Computed values

Ta2MoB4 in #71
functional: PBEsol
volume: 10.0 Å³/atom

kotulskite (palladium monotelluride), under biaxial strain of -1.2% in the (10-10) plane
functional: HSE06
volume: 21.2 Å³/atom
measured: unstrained PdTe (P63/mmc): volume = 21.17 Å³/atom (diffraction)

ordered In0.6Ga0.4Bi in #160
functional: r2SCAN
volume: 36.0 Å³/atom

CsIF2 in #194
functional: LDA
volume: 29.3 Å³/atom

HfZrBi2S2 in Imm2
functional: PET-MAD-S 1.6 (machine-learned potential)
volume: 24.0 Å³/atom

NaAg4Br5 in #139, under biaxial strain of +1.6% in the (001) plane
functional: MACE-MPA-0 (machine-learned potential)
volume: 25.9 Å³/atom

ScSi2TaO8 in #82
functional: r2SCAN
volume: 9.4 Å³/atom

Sr4MnCuO6 in C2/m
functional: r2SCAN+rVV10
volume: 14.4 Å³/atom

LiZnPO4 in I-4
functional: PBEsol
volume: 11.8 Å³/atom
measured: LiZnPO4 (Cc): volume = 11.97 Å³/atom (diffraction)

selenium(IV) oxide (SeO2) in #26
functional: HSE06+D3
volume: 14.9 Å³/atom
measured: SeO2 (P42/mbc): volume = 14.65 Å³/atom (173 K, diffraction)

Cu3GeN in #221
functional: WC
volume: 12.4 Å³/atom

cupric sulfide (CuS) in #216
functional: r2SCAN
volume: 17.2 Å³/atom
measured: CuS (P63/mmc): volume = 17.04 Å³/atom (diffraction)

TiWSi in #107
functional: MS0
volume: 14.8 Å³/atom

BeCd4Se2Te3 in #8
functional: vdW-DF3-opt1
volume: 29.4 Å³/atom

ordered HfTe0.5Se0.5 in #7
functional: LDA
volume: 20.7 Å³/atom

TlCu3O2 in #3
functional: r2SCAN
volume: 16.1 Å³/atom

SrAu2AlSn in #44
functional: r2SCAN
volume: 23.4 Å³/atom

LaSc2Ga3 in P4/mmm
functional: PET-OMat-S (machine-learned potential)
volume: 21.4 Å³/atom

LaAuS2 in R-3m
functional: PET-MAD-S 1.6 (machine-learned potential)
volume: 31.0 Å³/atom

AgCuHgGeS4 in #82
functional: AM05
volume: 21.1 Å³/atom

Mg3BN3 in P63/mmc, +1.6% biaxial strain in the (10-10) plane
functional: PET-OMat-S (machine-learned potential)
volume: 12.9 Å³/atom
measured: unstrained Mg3BN3 (P63/mmc): volume = 12.46 Å³/atom (diffraction)

orthorhombic antimony(III) sulfide, under biaxial strain of +4.5% in the (001) plane
functional: r2SCAN+D3(BJ)
volume: 26.0 Å³/atom
measured: unstrained Sb2S3 (Pnma): volume = 24.16 Å³/atom (diffraction)

TiSnO4 in #119, under biaxial strain of +1.5% in the (001) plane
functional: PET-OMAD-S+D3(BJ) (machine-learned potential)
volume: 12.6 Å³/atom

In5N2PAs2 in Cm
functional: PBEsol
volume: 21.7 Å³/atom

indium(II) telluride (InTe) in #225
functional: TM
volume: 29.1 Å³/atom
measured: volume = 29.22 Å³/atom (diffraction)

Ge3Sb2Se2Te4 in #160
functional: r2SCAN+rVV10
volume: 27.9 Å³/atom

HgZn4SeTe4 in #160
functional: Stillinger-Weber (force field)
volume: 28.1 Å³/atom

FeCo2Mg4 in #139
functional: PBEsol
volume: 15.9 Å³/atom

Ca2Zn3STe4 in #160
functional: MACE-MPA-0 (machine-learned potential)
volume: 32.9 Å³/atom

RuAl2 in Fm-3m
functional: LDA
volume: 16.1 Å³/atom

wurtzite cadmium(II) selenide, -1.5% [11-20] uniaxial strain
functional: MS-B86bl
volume: 29.4 Å³/atom
measured: unstrained CdSe (P63mc): volume = 28.05 Å³/atom (diffraction)

Zn2SiGePAs3 in #1
functional: MACE-MPA-0+D3(BJ) (machine-learned potential)
volume: 21.3 Å³/atom